First-principles data

Within MACE-MPA-0 (machine-learned potential), NiW2 in I4/mcm is found to have a formation enthalpy of 0.07 eV per atom. Cd6S5Se in R3m was studied in PET-OMAD-S (machine-learned potential), where its polycrystalline shear modulus in the Voigt-Reuss-Hill approximation equals 16.18 GPa, its E_VRH equals 44.44 GPa, its elastic modulus C11 equals 82.38 GPa, its elastic modulus C12 equals 50.61 GPa, its elastic modulus C13 equals 42.60 GPa and its elastic modulus C33 equals 91.68 GPa. W2AlC in P63/mmc (on the lattice of Ti2AlC) was studied in HSE, where its near-Fermi-level density of states (DOS, window half-width ≈ 0.2 eV) equals 0.452 states/eV per atom. Within PBEsol on HSE06 bands with spin–orbit coupling, Sc2InAlN4 in R3m (+0.75% biaxial strain in the (0001) plane) is found to have an electron mobility averaged over all directions at 300 K of 217.5 cm²/(V s), an electron mobility (strain-plane average, 300 K) of 244.1 cm²/(V s), an out-of-plane component of the electron mobility μn under in-plane strain (300 K) of 164.2 cm²/(V s), a μp at 300 K (isotropic average) of 124.9 cm²/(V s), a mean mobility of holes parallel to the strained plane at 300 K of 67.22 cm²/(V s) and a hole mobility perpendicular to the strained plane at 300 K of 240.2 cm²/(V s). Within r²SCAN, GeHfO4 in Cmmm is found to have a formation enthalpy of -2.80 eV per atom. Within PBEsol+SOC, NbSi2Ta2 in P4/mbm is found to have a near-Fermi-level density of states (DOS, window half-width ≈ 0.2 eV) of 0.606 states/eV per atom. Within GGA-PBEsol, ordered Zr0.5Hf0.5N in Pmma is found to have a Debye characteristic temperature from elastic data of 573.5 K. In experiments on In0.5Ga0.5P (alloy, F-43m), the band gap is 1.98 eV. ordered In0.5Ga0.5P in Cmmm was studied in PBEsol+D3, where its calculated smallest direct gap equals 0.990 eV. Within r²SCAN, SrPbFeNbO6 in F-43m (remark: not the ground state; doubtful: two programs disagree under PBEsol) is found to have an average volume per atom of 12.7 Å³/atom. Ir4SrY in F-43m was studied in rev-vdW-DF2, where its formation enthalpy equals -0.50 eV per atom. Within MACE-MPA-0 (machine-learned potential), As4CuZr2 in P-4m2 (biaxially strained by -0.75% in the (001) plane) is found to have a lowest ω_opt(Γ) (< 0 if imaginary) of 82.06 cm-1. Mg2C in Fm-3m (+3% biaxial strain in the (001) plane) was studied in HSE (remark: without LO-TO splitting), where its highest optical phonon frequency at Γ equals 385 cm-1. CuAlW2O8 in C2/c was studied in HSE, where its highest phonon frequency at q = 0 for the cell used in the calculation equals 938.1 cm-1. LiAlI4 in I-4 (-1% biaxial strain in the (100) plane) was studied in PET-MAD-S 1.6 (machine-learned potential), where its average volume per atom equals 39.9 Å³/atom. In experiments on LuO4V (I41/amd), the band gap is 3.87 eV (luminescence excitation spectra). Within GGA-PBEsol, LuO4V in Cmcm is found to have a calculated smallest direct gap of 3.212 eV. Within HSE06+BSE, InNbO4 in Cmmm is found to have a binding energy of the lowest Q = 0 exciton of 0.523 eV and a refractive index at 589 nm including excitonic effects of 2.284. IrMo2Zn in P4/mmm was studied in SevenNet-0 (machine-learned potential), where its lowest ω_opt(Γ) (< 0 if imaginary) equals 83.29 cm-1. Within HSE, F3FrK2 in P-3m1 (uniaxial strain ε = +1.2% along [0001]) is found to have an average volume per atom of 22.8 Å³/atom. ordered BaFeRhSb0.5As1.5 in C2 was studied in r²SCAN+rVV10, where its near-Fermi-level density of states (DOS, window half-width ≈ 0.2 eV) equals 0.497 states/eV per atom. InAl4Sb5 in I-4 was studied in LAK, where its average volume per atom equals 32.0 Å³/atom. ordered Mn3Al0.5Ga0.5N in Fm-3m was studied in GGA-PBEsol, where its bulk modulus B equals 261 GPa. Within GGA-PBEsol, AlNbO6PbSr in F-43m is found to have a bulk modulus B of 183 GPa. ordered In0.4Al0.6P0.4Sb0.6 in R3m was studied in r²SCAN, where its formation enthalpy equals -0.30 eV per atom. Ga2MgN4Sn in I-42m was studied in mTASK, where its calculated band-gap energy equals 2.24 eV.